DFT results

Task: estimate the PBEsol result for MgSc2N in P63/mmc.
Answer: formation energy -1.05 eV atom⁻¹

Task: estimate the HSE06 result for a (11-20) film of BaF₆Ni (~11 Å thick, outermost F replaced by Cl) (remark: doubtful: the run may have ended in a false, metastable or unconverged electronic or spin state).
Answer: work function φ 6.05 eV

Q: What does r²SCAN give for the (112̄0) surface plane of wurtzite CdO in No. 186 (3.6 Å thick film)?
A: The E_vac − E_VBM is 6.21 eV.

Q: What does HSE06 give for a platinum-for-iridium substitution (Pt_Ir) in BaGeIrSn in No. 129 (substituted fraction x = 1/8)?
A: The electronic density of states near the Fermi level (within about 0.4 eV) is 0.374 states/eV per atom.

Task: estimate the MEAM (force field) result for Co₇Ti₅ in No. 164 (remark: without LO-TO splitting).
Answer: highest-frequency Γ mode without LO–TO splitting 393 cm⁻¹

Task: estimate the HSE06 result for NiSiY in No. 109.
Answer: electronic density of states near the Fermi level (within about 0.4 eV) 0.500 states/eV per atom

Q: What does HSE06 give for a neutral Hg vacancy in CsRbHgTe in F-43m (32-atom cell)?
A: The calculated widest band gap in the vicinity of the Fermi level is 2.472 eV and the calculated energy gap between occupied and unoccupied states is 2.472 eV.

Q: What does vdW-DF3-opt2 give for the (101) surface of AgBiF4 in P4/mmm (6.5 Å film)?
A: The E_vac − E_CBM is 4.12 eV.

Task: estimate the HSE06+D3(BJ) result for an antimony-for-bismuth substitution (Sb_Bi) (site 2 of 2) in Ag₂Bi₂O₂SSe in No. 99 (substituted fraction x = 1/8).
Answer: energy of substitution 0.30 eV

Task: estimate the PBEsol result for Mg substituting for Ag (4-fold site) in Ag6GeSO8 in I41/amd (1 in 12).
Answer: calculated widest band gap in the vicinity of the Fermi level 0.267 eV and calculated energy gap between occupied and unoccupied states 0.000 eV

Q: What does PBEsol give for a neutral Zr vacancy in ZrV3Mo2N6 in P3m1 (48-atom cell, from the pure elements)?
A: The formation energy is 2.46 eV.

Task: estimate the v2-sregTM result for a neutral missing titanium atom (v_Ti) (site 2 of 2) in C₆Mo₂Ti₃W in No. 12 (36-atom supercell).
Answer: electronic density of states near the Fermi level (within about 0.4 eV) 0.315 states/eV per atom

Q: What does r²SCAN give for a neutral zirconium-on-titanium antisite defect (Zr_Ti) (site 1 of 2) in N₂Ti₄Zr in No. 166 (28-atom supercell)?
A: The electronic density of states near the Fermi level (within about 0.4 eV) is 0.841 states/eV per atom.

Task: estimate the r²SCAN result for a neutral missing yttrium atom (v_Y) in O₁₂Y₆Zr in No. 148 (38-atom supercell).
Answer: electronic density of states near the Fermi level (within about 0.4 eV) 0.672 states/eV per atom

Q: What does r²SCAN give for Ag₃Pd₄ in No. 71?
A: The Debye characteristic temperature from elastic data is 274.2 K.

Q: What does PBEsol+SOC give for Cu substituting for Pd in U2PdS4 in Fdd2 (1 in 4) (remark: doubtful: the moment doesn't fit the electron count, so bands are partly filled on this k-mesh)?
A: The total spin magnetic moment of the cell is 14.29 μ_B, the highest spin moment of any atom is 1.722 μ_B and the magnitude of the largest atomic orbital magnetic moment is 2.166 μ_B.

Task: estimate the LDA result for the (1 0 0) surface plane of ordered AlP₀.₆Sb₀.₄ in No. 44 (8.1 Å thick film).
Answer: E_vac − E_CBM 4.41 eV

Q: What does r²SCAN give for In3AlN2AsP in P1?
A: The atomic volume is 21.4 Å^3/atom.

Task: estimate the BEEF-vdW result for an arsenic-for-cobalt substitution (As_Co) in B2 CoFe (substituted fraction x = 1/16) (remark: doubtful: it includes the strain energy of another functional's geometry).
Answer: energy of substitution 0.93 eV

Task: estimate the LDA result for an antimony-for-germanium substitution (Sb_Ge) in GeLi₂S₄Sn in No. 8 (substituted fraction x = 1/4) (remark: doubtful: it includes the strain energy of another functional's geometry).
Answer: energy of substitution 1.79 eV

Q: What does MACE-MPA-0 (machine-learned potential) give for Be2Hf in P6/mmm?
A: The atomic volume is 13.2 Å^3/atom.

Task: estimate the HSE12s result for a sheet of HfSTe in P3m1 (1 layer) (remark: doubtful).
Answer: E_vac − E_VBM 4.98 eV

Task: estimate the LDA result for Te substituting for Mg in karrooite (MgTi2O5) in Cmcm (1 in 6) (remark: doubtful: the moment doesn't fit the electron count, so bands are partly filled on this k-mesh).
Answer: total spin magnetic moment of the cell 0.538 μ_B and highest spin moment of any atom 0.071 μ_B

Task: estimate the HSEsol result for Al₇Ta in No. 225.
Answer: electronic density of states near the Fermi level (within about 0.4 eV) 0.522 states/eV per atom

Task: estimate the r²SCAN result for the (0 1 0) surface plane of ordered LaGa₀.₅Al₂.₅ in No. 38 (6.6 Å thick film).
Answer: average nearest-neighbor distance ⟨dNN⟩ 2.810 angstrom, separation of the film's two opposite outermost atomic planes 5.914 angstrom and smallest interatomic separation 2.684 angstrom

Task: estimate the r²SCAN result for Pb₃Se₂Te in No. 164.
Answer: a 4.453 angstrom, lattice parameter c 10.89 angstrom, ρ_calc 8.052 g/cm3, average nearest-neighbor distance ⟨dNN⟩ 3.125 angstrom and smallest interatomic separation 3.101 angstrom

Task: estimate the DD-RSH-CAM result for a manganese-for-germanium substitution (Mn_Ge) in CaIrO3-type GeMgO₃ (substituted fraction x = 1/6).
Answer: calculated widest band gap in the vicinity of the Fermi level 5.365 eV, calculated energy gap between occupied and unoccupied states 5.365 eV, total spin magnetic moment of the cell 3 μ_B and highest spin moment of any atom 3.038 μ_B
Measurements on undoped GeMgO3 (Pbca) find an optical gap of 5.68 eV (polycrystal, 295 K, diffuse reflectance).

Q: What does PBEsol give for Al₂Pt₃Sc in No. 194?
A: The bulk modulus K is 173 GPa.

Task: estimate the r2SCAN+rVV10 result for CFNSeSn in No. 62.
Answer: formation energy -0.59 eV atom⁻¹

Q: What does HSE06 give for a neutral strontium-on-magnesium antisite defect (Sr_Mg) in Al₈MgSr₃ in No. 160 (48-atom supercell)?
A: The electronic density of states near the Fermi level (within about 0.4 eV) is 0.459 states/eV per atom.

Q: What does BEEF-vdW give for a zirconium-for-hafnium substitution (Zr_Hf) (site 1 of 2) in Hf₂N₆Nb₃Ta in No. 156 (substituted fraction x = 1/8) (remark: doubtful: it includes the strain energy of another functional's geometry)?
A: The energy of substitution is 0.04 eV.

Task: estimate the LDA result for a neutral Zn vacancy (site 6 of 7) in MgZn7S7Te in P1 (32-atom cell) (remark: doubtful: the moment doesn't fit the electron count, so bands are partly filled on this k-mesh).
Answer: total spin magnetic moment of the cell 1.109 μ_B and highest spin moment of any atom 0.408 μ_B